Calculated properties

At the r²SCAN level, Mn<sub>2</sub>SbO<sub>6</sub> (P4<sub>2</sub>/mnm, No. 136) shows a magnetic moment of 0.78 μB/atom. According to GGA-PBE, Pb<sub>7</sub>S<sub>6</sub>Se (C2/m, No. 12) (remark: doubtful) has a direction-averaged hole mass m<sub>h</sub> (harmonic mean) of 0.146 m_0. At the rev-vdW-DF2 level, low quartz (silicon dioxide) shows a calculated minimum vertical band gap of 6.471 eV. Experimentally, SiO2 (P42/mnm) has an optical gap of 8.75 eV (single crystal, 290 K, optical absorption threshold). At the GGA-PBE level, Mo<sub>3</sub>W<sub>5</sub>N<sub>8</sub> (C2/m, No. 12) (+1.2% uniaxial strain parallel to [001]) shows a DOS within ~0.4 eV of E<sub>F</sub> of 0.445 states/eV per atom, an energy relative to the unstrained structure of 2.998 meV per atom and a uniaxial stress σ (positive in tension) of 8.207 GPa. At the BLYP level, hcp lanthanum ((0001) in-plane biaxial strain of +0.8%) shows a DOS within ~0.2 eV of E<sub>F</sub> of 2.165 states/eV per atom, an energy relative to the unstrained structure of 0.798 meV per atom and an average in-plane stress (tensile positive) of 0.278 GPa. According to GGA-PBE, zinc metastannate (ZnSnO<sub>3</sub>) (R32, No. 155) ((0001) in-plane biaxial strain of +2.4%) (remark: doubtful) has an energy relative to the unstrained structure of 12.27 meV per atom. According to HSE06@PBE, SnGeSSe (Pm, No. 6) (under biaxial strain of +3% in the (001) plane, other dimensions fixed) has a calculated bandgap energy of 1.50 eV. According to r²SCAN, anti-NiAs-type niobium mononitride (initial structure: NiAs type) has a polycrystalline transverse sound velocity of 4.641 km/s and an elastic Debye temperature θ<sub>D</sub> of 694.7 K. Experimentally, NbN (hexagonal epsilon-NbN, P63/mmc) has a transverse speed of sound of 4.91 km/s (ceramic, 300 K, ultrasonic interferometry). Experimentally, NbN (phase not stated) has a Debye temperature of 309 K. According to GFN1-xTB (tight binding), TiW<sub>2</sub>NbS<sub>8</sub> (P3m1, No. 156) ((0001) in-plane biaxial strain of +2%) has a DOS within ~0.4 eV of E<sub>F</sub> of 0.500 states/eV per atom, an energy relative to the unstrained structure of 8.286 meV per atom and an average in-plane stress (tensile positive) of 3.645 GPa. According to GGA-PBE, NaBi2NbO6 (P4mm) has a ΔE<sub>f</sub> of -1.72 eV/atom. At the PET-OMat-S (machine-learned potential) level, KAs<sub>4</sub>O<sub>6</sub>I (P6/mmm, No. 191) ((0001) in-plane biaxial strain of +1.5%) shows an energy relative to the unstrained structure of 4.424 meV per atom and an average in-plane stress (tensile positive) of 2.307 GPa. At the GGA-PBE level, Na<sub>2</sub>TiWO<sub>6</sub> (R3, No. 146) shows a ΔE<sub>f</sub> of -2.42 eV/atom. At the PET-OMat-S (machine-learned potential) level, TaWCo<sub>6</sub> (P-6m2, No. 187) ((11-20) in-plane biaxial strain of +0.75%) shows an atomic volume of 11.9 Å³ per atom. According to PBE+D3(BJ), SnPbO2 (P4mm) (-4.5% biaxial strain in the (001) plane) has an energy relative to the unstrained structure of 38.47 meV per atom and an average in-plane stress (tensile positive) of -7.624 GPa. At the GGA-PBEsol level, cubic perovskite BaMoO3 (Pm-3m) shows an atomic volume of 12.9 Å³ per atom. At the rSCAN level, zinc-blende ZnTe shows an atomic volume of 28.4 Å³ per atom. In experiments on it, the volume is 28.22 Å³/atom (diffraction).